Calculated properties

Hg2Zn2Se3Te [Cm] was studied in GGA-PBEsol, where its atomic volume equals 26.8 Å³ per atom.

PbSnSi₂O₈ [No. 10] was studied in GGA-PBEsol, where its atomic volume equals 10.4 Å³ per atom.

Pb5SnS6 [C2/m] was studied in WC, where its atomic volume equals 25.9 Å³ per atom.

Within r²SCAN+SOC, ZrKF₅ [No. 71] (-1.5% equibiaxial strain in (001)) is found to have an atomic volume of 19.6 Å³ per atom. Experiment gives unstrained ZrKF5 (P-1) a volume of 13.64 Å³/atom (293 K, diffraction).